First-principles data

1. copper cadmium aluminum telluride CuCdAlTe3 (space group Cm): HSE calculated widest DOS gap near the Fermi level EF 1.465 eV, calculated energy gap between occupied and unoccupied states 1.465 eV
2. ScTeI, P-for-Te substitution in a sheet, on 1 of 12 sublattice sites: HSE calculated widest DOS gap near the Fermi level EF 1.470 eV, calculated energy gap between occupied and unoccupied states 0.000 eV
3. Rb2OsF2Cl4 (space group C2/m), neutral Os-on-Rb antisite defect, supercell of 36 atoms: TPSSh (remark: doubtful) calculated widest DOS gap near the Fermi level EF 0.664 eV
4. dicesium uranyl tetrachloride (Cs2UO2Cl4) (space group C2/m), neutral vacant Cs site, supercell of 36 atoms: HSE calculated widest DOS gap near the Fermi level EF 3.937 eV, calculated energy gap between occupied and unoccupied states 0.000 eV, total spin moment per cell 1 μB, largest on-site spin moment 0.100 μB
5. Mg2Zn3S3Te2 (space group R3m), neutral S vacancy (site 1 of 3), 30-atom cell: r²SCAN calculated widest DOS gap near the Fermi level EF 0.946 eV, calculated energy gap between occupied and unoccupied states 0.946 eV
6. X1-lanthanum oxyorthosilicate, Nb-for-Si substitution, on 1 of 4 sublattice sites: vdW-DF calculated widest DOS gap near the Fermi level EF 2.879 eV, calculated energy gap between occupied and unoccupied states 0.701 eV [experiment: La2SiO5 (P21/c): optical gap = 4.94 eV (undoped, indirect Tauc plot, diffuse reflectance)]
7. Na2B2Se7 (space group P-1), neutral interstitial O, supercell of 44 atoms: HSE calculated widest DOS gap near the Fermi level EF 2.522 eV, calculated energy gap between occupied and unoccupied states 2.522 eV
8. Li2TiF6 (space group P-31m), neutral Li vacancy, 27-atom cell: HSE calculated widest DOS gap near the Fermi level EF 5.862 eV, calculated energy gap between occupied and unoccupied states 0.000 eV, total spin moment per cell 1 μB, largest on-site spin moment 0.167 μB
9. CaAl2B2O7 (space group R32), Ge-for-Al substitution, on 1 of 8 sublattice sites: LDA calculated widest DOS gap near the Fermi level EF 3.190 eV, calculated energy gap between occupied and unoccupied states 0.300 eV
10. Al2B5N7 (space group R3m), C-for-N substitution (site 4 of 7), 3.57% C-doped: rev-vdW-DF2 calculated widest DOS gap near the Fermi level EF 2.614 eV, calculated energy gap between occupied and unoccupied states 0.000 eV
11. Sb2Se2Te (space group R3m): r2SCAN+D3(BJ)-ATM calculated widest DOS gap near the Fermi level EF 0.566 eV, calculated energy gap between occupied and unoccupied states 0.566 eV
12. BaNiO3 (space group P63mc), Al substituting for Ni, 1 in 6: GGA-PBEsol (remark: doubtful: the moment doesn't fit the electron count, so bands are partly filled on this k-mesh) calculated widest DOS gap near the Fermi level EF 1.200 eV, calculated energy gap between occupied and unoccupied states 0.000 eV
13. monoclinic zinc diphosphide, Cl-for-P substitution (site 3 of 4), on 1 of 16 sublattice sites: revPBE0 calculated widest DOS gap near the Fermi level EF 2.333 eV, calculated energy gap between occupied and unoccupied states 2.333 eV [experiment: undoped ZnP2 (black modification (type 2), P21/c): band gap = 1.6 eV (single crystal, 2 K, from D exciton series, E perpendicular to c)]
14. SrSc2O4 (space group Fd-3m): HSE calculated widest DOS gap near the Fermi level EF 5.312 eV, calculated energy gap between occupied and unoccupied states 5.312 eV
15. strontium hafnate (SrHfO3) (space group Pnma), In-for-Hf substitution, on 1 of 8 sublattice sites: HSE calculated widest DOS gap near the Fermi level EF 5.373 eV, calculated energy gap between occupied and unoccupied states 0.000 eV, total spin moment per cell 1 μB, largest on-site spin moment 0.146 μB [experiment: SrHfO3 (Pnma): band gap = 6.1 eV (film, spectroscopic ellipsometry)]
16. AgGaTe2 (space group P-4m2), neutral Ga interstitial, 32-atom cell: HSE calculated widest DOS gap near the Fermi level EF 0.479 eV, calculated energy gap between occupied and unoccupied states 0.000 eV [experiment: undoped AgGaTe2 (chalcopyrite, I-42d): band gap = 1.32 eV (298 K, direct)]
17. KSO4 (space group P-1): RS-DDH calculated widest DOS gap near the Fermi level EF 9.006 eV, calculated energy gap between occupied and unoccupied states 9.006 eV
18. yttrium copper tungsten oxide YCuW2O8 (space group P2/c), Mn-for-Cu substitution, on 1 of 4 sublattice sites: HSE calculated widest DOS gap near the Fermi level EF 1.589 eV, calculated energy gap between occupied and unoccupied states 0.000 eV, total spin moment per cell 4 μB, largest on-site spin moment 4.336 μB
19. lithium thallium iron fluoride LiTl2FeF6 (space group Fm-3m): PBEsol+U calculated widest DOS gap near the Fermi level EF 2.177 eV, calculated energy gap between occupied and unoccupied states 2.177 eV
20. copper cadmium tin telluride Cu2CdSnTe4 (space group I-42m): HSE (remark: doubtful) calculated widest DOS gap near the Fermi level EF 0.688 eV
21. CsCuC2 (space group P42/mmc), neutral C vacancy, 32-atom cell: N12-SX calculated widest DOS gap near the Fermi level EF 2.362 eV, calculated energy gap between occupied and unoccupied states 2.362 eV, total spin moment per cell 2 μB
22. thallium tin bromide TlSn2Br5 (space group Fmmm), In-for-Sn substitution, on 1 of 8 sublattice sites: HSE calculated widest DOS gap near the Fermi level EF 1.350 eV, calculated energy gap between occupied and unoccupied states 0.981 eV, total spin moment per cell 1 μB, largest on-site spin moment 0.399 μB
23. Cu2HgSiSe4 (space group I-42m), neutral Si-on-Cu antisite defect, supercell of 32 atoms: HSE calculated widest DOS gap near the Fermi level EF 0.744 eV, calculated energy gap between occupied and unoccupied states 0.000 eV
24. Na2BeGeSe4 (space group I-4): RS-DDH calculated widest DOS gap near the Fermi level EF 3.351 eV, calculated energy gap between occupied and unoccupied states 3.351 eV